Calculated properties

- monoclinic K2AcLaO4 [P2/m]: DD-r²SCANH calculated VBM–CBM gap 6.2 eV
- tetragonal Pd8Al [I4/mmm]: optPBE-vdW calculated VBM–CBM gap 0.0 eV
- LiNbO3-type LiTaO3, +1.5% uniaxial strain parallel to [0001]: HSE06 calculated VBM–CBM gap 4.9 eV [measured: unstrained LiTaO3 (R3c): band gap 4.7 eV]
- monoclinic Cu2ZnIn2Se5 [Cm]: SCAN0 calculated VBM–CBM gap 1.5 eV
- tetragonal MgTi2Au3 [P4/mmm]: PBEsol calculated VBM–CBM gap 0.0 eV
- trigonal WSSe [P-3m1], -2.4% (0001) biaxial strain, out-of-plane dimension fixed: DD-r²SCANH calculated VBM–CBM gap 1.3 eV [measured: WSSe (P3m1): optical gap 1.9 eV (film, 1 layer, 0 K, photoluminescence)]
- Ca2AuAl7 [P-4m2]: HSE06 calculated VBM–CBM gap 0.0 eV
- trigonal Pd2In3 [P-3m1], -0.8% isotropic strain within the (0001) plane: HSE06 calculated VBM–CBM gap 0.0 eV
- tetragonal Au5InF8 [I-4], lattice fixed to that of Ag5InF8: HSE06 calculated VBM–CBM gap 0.0 eV
- tetragonal MgZn4S5 [I-4]: r²SCAN+D3(BJ)-ATM calculated VBM–CBM gap 3.0 eV
- LiGaI4 [I-4]: HSE06 calculated VBM–CBM gap 3.7 eV
- trigonal CsLiZrF6 [P312]: r²SCAN+D3(BJ)-ATM calculated VBM–CBM gap 7.7 eV